Formula & Symmetry & System & measured & Method & Remark & Result \\
\hline
AlSb & - & (110) surface, 13.1 Å thick layer & electron affinity = 3.65 eV (single crystal, (110) face, photoelectric threshold minus gap) & DFT-PBEsol & - & conduction band minimum below the vacuum level 4.29 eV \\
antifluorite Li2Se & Fm-3m & - & volume = 18.05 Å³/atom (diffraction) & PET-OMat-S (machine-learned potential) & - & mean atomic volume 18.0 Å3/atom \\
NiFe & P-6m2 & - & NiFe (P4/mmm): volume = 11.49 Å³/atom (diffraction) & DFT-PBEsol & - & mean atomic volume 10.7 Å3/atom \\
ZnSiN$_2$ & R3m & - & - & PET-OMAD-S (machine-learned potential) & - & incompressibility 182 GPa \\
L12 ScPd3 & Pm-3m & - & a = 3.982 Å (diffraction) & DFT-PBEsol & - & lattice parameter a 3.943 Å \\
CoNiB2 & Amm2 & (010) surface, 5.7 Å film & - & DFT-PBEsol & - & D(E) averaged from about 0.2 eV below to about 0.2 eV above E$_F$ 0.662 states/eV per atom \\
ordered AlP$_{0.5}$As$_{0.5}$ & R3m & - & - & HSE06@PBE & - & calculated bandgap energy 2.10 eV \\
L12 Ni$_3$Pd & Pm$\bar{3}$m & - & Ni0.75Pd0.25 (alloy, Fm-3m): saturation moment per atom = 0.59 μB & WC & - & magnetic moment 0.62 μB per atom \\
GeSi$_5$C$_5$Sn & P3m1 & Sb substituting for Si ($\mathrm{Sb_{Si}}$) (site 1 of 5), 1 of 15 replaced & - & DFT-PBEsol & - & D(E) averaged from about 0.4 eV below to about 0.4 eV above E$_F$ 0.188 states/eV per atom \\
ordered Ga$_{0.5}$Al$_{0.5}$As & P3m1 & (11$\bar{2}$0) surface, 10.0 Å thick layer & - & DFT-r2SCAN & - & IP 5.55 eV \\
In$_5$Ga$_3$P$_3$Sb$_5$ & Pm & - & - & r2SCAN+D4 & doubtful: it includes the strain energy of another functional's geometry & enthalpy of formation -0.21 eV per atom \\
cubic ZrN & - & (001) surface, 15.9 Å thick layer & - & WC & - & D(E) averaged from about 0.2 eV below to about 0.2 eV above E$_F$ 0.316 states/eV per atom \\
TiIrSi2 & P21/m & - & - & DFT-PBEsol & - & enthalpy of formation -0.69 eV per atom \\
wurtzite MgSe & - & (11$\bar{2}$0) surface, 10.5 Å thick layer & - & rVV10 & - & conduction band minimum below the vacuum level 3.65 eV \\
Ti$_3$VSi$_8$ & C222 & Hf substituting for Ti ($\mathrm{Hf_{Ti}}$) (site 2 of 2), 1 of 6 replaced & - & optB88-vdW & - & D(E) averaged from about 0.4 eV below to about 0.4 eV above E$_F$ 0.308 states/eV per atom \\
ordered Hf$_{0.8}$Zr$_{0.2}$N & Immm & (010) surface, 9.1 Å thick layer & - & DFT-r2SCAN & doubtful: it includes the strain energy of another functional's geometry & E$_{surf}$ 1.74 J m-2 \\